Crystal	Space group	Case	Theory	Remark	Result	measured
RbLiZnO2	I-4m2	Na substituting for Li, 1 in 5	RS-DDH	-	calculated maximum gap around the Fermi energy 4.913 eV; calculated energy gap between occupied and unoccupied states 4.913 eV	-
AlCd₂In₃O₈	R-3m	Pb_In, site fraction 1/6	vdW-DF2	-	calculated maximum gap around the Fermi energy 0.741 eV; calculated energy gap between occupied and unoccupied states 0.000 eV	-
HgS₂Sn	P-3m1	-	r2SCAN+SOC	-	calculated maximum gap around the Fermi energy 0.306 eV; calculated energy gap between occupied and unoccupied states 0.306 eV	-
strontium selenite	Pnma	-	DSH	-	calculated maximum gap around the Fermi energy 6.988 eV; calculated energy gap between occupied and unoccupied states 6.988 eV	-
Ge₂SeTe	R3m	Br_Te, site fraction 1/7	DFT-HSE06	-	calculated maximum gap around the Fermi energy 0.909 eV; calculated energy gap between occupied and unoccupied states 0.000 eV	-
RbLiMoO4	Cc	-	HISS	-	calculated maximum gap around the Fermi energy 7.160 eV; calculated energy gap between occupied and unoccupied states 7.160 eV	-
GaMg₂MnN₄	Pmn2₁	neutral V_N (site 3 of 3), supercell of 32 atoms	DFT-r2SCAN	-	calculated maximum gap around the Fermi energy 0.634 eV; calculated energy gap between occupied and unoccupied states 0.634 eV	-
ScAuSnS2Se	Cmcm	-	DFT-r2SCAN	-	calculated maximum gap around the Fermi energy 0.520 eV; calculated energy gap between occupied and unoccupied states 0.520 eV	-
In7Te10	R32	-	DFT-HSE06	-	calculated maximum gap around the Fermi energy 1.768 eV; calculated energy gap between occupied and unoccupied states 1.768 eV	-
O₆Ta₂V	C2/m	neutral v_V, supercell of 36 atoms	DFT-HSE06	doubtful: two programs disagree under PBEsol	calculated maximum gap around the Fermi energy 1.934 eV; net μ_spin per cell 7 μB	-
CdS₂Zn	Pm	Se_S (site 4 of 8), site fraction 1/16	DFT-HSE06	-	calculated maximum gap around the Fermi energy 2.358 eV; calculated energy gap between occupied and unoccupied states 2.358 eV	-
MgBi2O6	P42/mnm	N substituting for O (site 1 of 2), 1 in 24	DFT-HSE06	-	calculated maximum gap around the Fermi energy 1.008 eV; calculated energy gap between occupied and unoccupied states 1.008 eV; net μ_spin per cell 1 μB; highest spin moment of any atom 0.874 μB	undoped MgBi2O6 (P42/mnm): optical gap 1.61 eV (diffuse reflectance)
Pb₈Se₃Te₅	P2/m	-	DFT-HSE06	-	calculated maximum gap around the Fermi energy 0.845 eV; calculated energy gap between occupied and unoccupied states 0.845 eV	-
rocksalt scandium mononitride	Fm-3m	Pd_Sc, site fraction 1/16	DFT-HSE06	-	calculated maximum gap around the Fermi energy 0.922 eV; calculated energy gap between occupied and unoccupied states 0.000 eV	undoped ScN (Fm-3m): band gap 0.9 eV
CdAt3	C2	neutral At vacancy (site 3 of 4), 32-atom cell	DD-r2SCANH	doubtful	calculated maximum gap around the Fermi energy 1.610 eV	-
Si₅Sn₃	Fmm2	-	DFT-HSE06	-	calculated maximum gap around the Fermi energy 0.556 eV; calculated energy gap between occupied and unoccupied states 0.556 eV	-
BaCuLaS₃	Pnma	As_S (site 1 of 3), site fraction 1/24	vdW-DF-C09	doubtful: the moment doesn't fit the electron count, so bands are partly filled on this k-mesh	calculated maximum gap around the Fermi energy 0.831 eV; calculated energy gap between occupied and unoccupied states 0.000 eV	-
WCl4	C2/m	neutral Cl vacancy (site 2 of 3), 40-atom cell	DFT-HSE06	-	calculated maximum gap around the Fermi energy 0.471 eV; calculated energy gap between occupied and unoccupied states 0.341 eV; net μ_spin per cell 1 μB; highest spin moment of any atom 0.681 μB	-
As₃Ga₄Sb	C222₁	Se_As (site 1 of 2), site fraction 1/12	DFT-r2SCAN	-	calculated maximum gap around the Fermi energy 0.408 eV; calculated energy gap between occupied and unoccupied states 0.000 eV	GaAs0.75Sb0.25 (alloy, F-43m): band gap 1.08 eV (film, 300 K, photoemission)
Hg4SiSe6	Cc	neutral Se vacancy (site 4 of 6), 44-atom cell	rMS-RPBEl	-	calculated maximum gap around the Fermi energy 0.677 eV; calculated energy gap between occupied and unoccupied states 0.677 eV	-
In₃N₈Sc₅	Cmmm	neutral Sc_In (site 3 of 3), supercell of 32 atoms	DFT-PBEsol	-	calculated maximum gap around the Fermi energy 0.655 eV; calculated energy gap between occupied and unoccupied states 0.655 eV	-
Ga₅In₃P₈	Fmm2	Si_Ga (site 3 of 4), 10% Si doping	DFT-HSE06	-	calculated maximum gap around the Fermi energy 1.676 eV; calculated energy gap between occupied and unoccupied states 0.000 eV	-
Al2CO	I-42d	-	DFT-HSE06	-	calculated maximum gap around the Fermi energy 2.849 eV; calculated energy gap between occupied and unoccupied states 2.849 eV	-
Cu₂GeS₂Se₂Zn	Fmm2	Ga_Ge, 20% Ga doping	DFT-HSE06	-	calculated maximum gap around the Fermi energy 1.167 eV; calculated energy gap between occupied and unoccupied states 0.000 eV	Cu2GeS2Se2Zn (alloy, I-4): band gap 1.69 eV (film, external quantum efficiency edge)